Simulation summary

In the lab, LaP (Fm-3m) shows a formation enthalpy of -72.2 kcal/mol, or -1.57 eV/atom (NaCl type). Within PBE0, NaCl-type LaP is found to have an energy of formation of -1.83 eV/atom.

In experiments on SrSO4 (Pnma), the formation enthalpy is -1453.1 kJ/mol (298 K). Within HSEsol, celestite (SrSO₄) is found to have an energy of formation of -2.42 eV/atom.

rhombohedral B9 Ba1 Li1 O15 (R-3c) was studied in vdW-DF2, where its energy of formation equals -2.74 eV/atom.

When CdTe (F-43m) is measured, the formation enthalpy is -22.1 kcal/mol (zincblende). Within BEEF-vdW, cubic CdTe is found to have an energy of formation of -0.46 eV/atom.

When TlCuSe2 (I-42d) is measured, the formation enthalpy is -97.22 kJ/mol (298 K, EMF with liquid electrolyte). Within vdW-DF2, TlCuSe2 (I-42d) is found to have an energy of formation of -0.24 eV/atom.

Within BLYP, Ga2Sn2S5 (Pna21) is found to have an energy of formation of -0.61 eV/atom.

When Na2 Te1 (Fm-3m) is measured, the formation enthalpy is -84 kcal/mol (298 K). cubic Na2 Te1 (Fm-3m) was studied in GGA-PBE, where its energy of formation equals -0.94 eV/atom.

kesterite-type Cu₂ZnGeSe₄ was studied in r²SCAN, where its energy of formation equals -0.44 eV/atom.